Crystal  Space group  Case  Theory  Remark  top zone-centre optical mode [cm⁻¹]  measured
Ga3AlN2Sb2  P3m1  -  DFT-PBEsol  doubtful: it relaxed to a cell whose proportions differ from the given one's by over 8%; without LO-TO splitting  674  -
CsLiSnBr4Cl2  C2  -3% (001) biaxial strain, out-of-plane dimension fixed  PET-MAD-S 1.6 (machine-learned potential)  without LO-TO splitting  309  -
SrPdTe  F-43m  lattice fixed to that of CaPdTe  PET-OMat-S (machine-learned potential)  without LO-TO splitting  165  -
SrAu3  R-3m  -  PET-OMat-S (machine-learned potential)  without LO-TO splitting  128  -
Rb2LaAgI6  P-3m1  -  r2SCAN+D4  without LO-TO splitting  152  -
InGeTe2  R-3m  +1.5% isotropic strain within the (0001) plane  PET-OMAD-S (machine-learned potential)  without LO-TO splitting  145  -
SrMgSi  P42/mmc  -  DFT (LDA)  without LO-TO splitting  270  -
CdSnN2  I-42d  -  PET-OMat-S (machine-learned potential)  without LO-TO splitting  628  -
Al6As5Sb  P3m1  -  GFN1-xTB (tight binding)  without LO-TO splitting  410  -
Ga5Al2As4Sb3  R3m  -1% isotropic strain within the (10-10) plane  DFT-r2SCAN  without LO-TO splitting  379  -
LaSbS2F2  Pmn21  -  DFT-r2SCAN  without LO-TO splitting  382  -
Ga5PAsSb3  Imm2  -  PET-OMAD-S (machine-learned potential)  without LO-TO splitting  315  -
CsRbThPbS4  P2/m  -  DFT-HSE06  without LO-TO splitting  291  -
Hf2MoPd  Fm-3m  -  DFT (LDA)  without LO-TO splitting  197  -
ZrIn2Ga  I4/mmm  at 0.5 GPa  DFT-HSE06  without LO-TO splitting  195  -
RbGaH  R-3m  -  DFT-PBEsol  without LO-TO splitting  1256  -
Rh2O3(II)-type In2O3  -  -  r2SCAN+D3(BJ)-ATM  without LO-TO splitting  624  In2O3 (cubic bixbyite, Ia-3): highest zone-centre phonon 636.2 cm⁻¹ (single crystal, 10 K, Raman spectroscopy)
BaSrNi2Ru2Ge4  C222  -  DFT-r2SCAN  without LO-TO splitting  286  -
rocksalt BaTe  -  -1.5% isotropic strain within the (110) plane  DFT-PBEsol  without LO-TO splitting  108  -
Hf2ZrVN4  P-6m2  -  PET-MAD-S 1.6 (machine-learned potential)  without LO-TO splitting  694  -
Hf4AuZn  Cmmm  -  DFT-PBEsol  without LO-TO splitting  163  -
WCo3Al2  P4/mmm  +0.75% isotropic strain within the (001) plane  DFT-r2SCAN  without LO-TO splitting  404  -
Ni2AgCuIn2  P3m1  -1% isotropic strain within the (11-20) plane  SevenNet-l3i5 (machine-learned potential)  without LO-TO splitting  195  -
Hf2Ru  P-3m1  -  MACE-MPA-0 (machine-learned potential)  without LO-TO splitting  148  -
NbSn2S6  R-3  -  rVV10  without LO-TO splitting  323  -
Y2ScInN4  Cmmm  -1% [010] uniaxial strain  SevenNet-l3i5 (machine-learned potential)  without LO-TO splitting  580  -
ZrSi2C3  Imm2  -  DFT-HSE06  without LO-TO splitting  812  -
B20 MnSi  P213  +1.5% biaxial strain in the (001) plane  DFT-PBEsol  without LO-TO splitting  468  unstrained MnSi (P213): highest zone-centre phonon 452 cm⁻¹ (single crystal, 17 K, Raman scattering)
AgZnAsO4  I-4  -0.75% isotropic strain within the (001) plane  DFT-r2SCAN  without LO-TO splitting  833  -
InGa2As3  C2221  -  DFT-PBEsol  without LO-TO splitting  258  -
In2NP  P3m1  -1.5% biaxial strain in the (0001) plane  DFT-PBEsol  without LO-TO splitting  528  -
Mg2YAs2  P-3m1  -  DFT (LDA)  without LO-TO splitting  293  -